According to WC, Ni2B (I4/mcm) (-1.2% uniaxial strain along [001]) has a calculated electronic band gap of 0.00 eV. Experimentally, unstrained Ni2B (I4/mcm) has a band gap of 0 eV (metallic, no gap).
At the DFT-HSE06 level, Ba3NiO4 (R-3c) (-1.2% strain applied along the [11-20] axis) shows a calculated electronic band gap of 3.52 eV.
At the DFT-r2SCAN level, Ag2CuAl (P2/m) shows a calculated electronic band gap of 0.00 eV.
At the DFT (LDA) level, YSc2GaN4 (Pmmm) shows a calculated electronic band gap of 0.39 eV.
At the HSEsol level, Cd4SSe3 (R3m) shows a calculated electronic band gap of 1.40 eV.
According to DFT (LDA), MgHfNiZn (F-43m) has a calculated electronic band gap of 0.00 eV.
According to DFT-HSE06, Ga5P2As3 (Cm) (external pressure of 6 GPa) has a calculated electronic band gap of 1.95 eV. When GaAs0.6P0.4 (alloy, F-43m) at ambient pressure is measured, the band gap is 1.91 eV (300 K).
At the DFT-HSE06 level, Ti3InAl2 (P4/mmm) shows a calculated electronic band gap of 0.00 eV.
According to PBEsol+DMFT, ScZrTi2Sb2 (I4mm) has a calculated electronic band gap of 0.00 eV.
At the DFT-PBEsol level, Mg2ScAg (P4mm) (using the Mg2ScCu cell parameters) shows a calculated electronic band gap of 0.00 eV.
At the DFT-HSE06 level, LaYCu2Se4 (P-3m1) shows a calculated electronic band gap of 2.63 eV.
According to DFT (LDA), Ca6Se3O2 (C2/m) (+1% biaxial strain in the (001) plane, other dimensions held) has a calculated electronic band gap of 0.00 eV.
According to PBEsol+D3(BJ), Mg2C3 (Pnnm) has a calculated electronic band gap of 1.59 eV.
At the HSE03 level, VZrS3Te (P3m1) shows a calculated electronic band gap of 0.00 eV.
According to DD-r2SCANH, CdZn2SSe2 (Cm) has a calculated electronic band gap of 2.53 eV.
According to HISS, V2NbC2 (C2/c) has a calculated electronic band gap of 0.00 eV.
According to DFT-HSE06, In2AuAg (Fm-3m) (using the Mg2AuAg cell parameters) has a calculated electronic band gap of 0.00 eV.
At the DFT-HSE06 level, LaPbSbO6 (P312) (using the LaSnSbO6 cell parameters) shows a calculated electronic band gap of 4.09 eV.
At the DFT-HSE06 level, Y3Cu2 (Cmmm) shows a calculated electronic band gap of 0.00 eV.
According to DFT-HSE06, silver monohydride (AgH) (P63/mmc) has a calculated electronic band gap of 0.00 eV.
According to TM, Cd6Te5Se (P31m) has a calculated electronic band gap of 0.93 eV.
At the DD-PBE0 level, ScYO3 (R-3) shows a calculated electronic band gap of 6.69 eV. Experiment gives ScYO3 (phase not stated) a band gap of 5.8 eV (film, co-sputtered on Ge).
At the MS2 level, Ti4AlC2As (P-6m2) shows a calculated electronic band gap of 0.00 eV.
According to LDA (VWN), VRhZn (P4/nmm) (-3% isotropic strain within the (001) plane) has a calculated electronic band gap of 0.00 eV.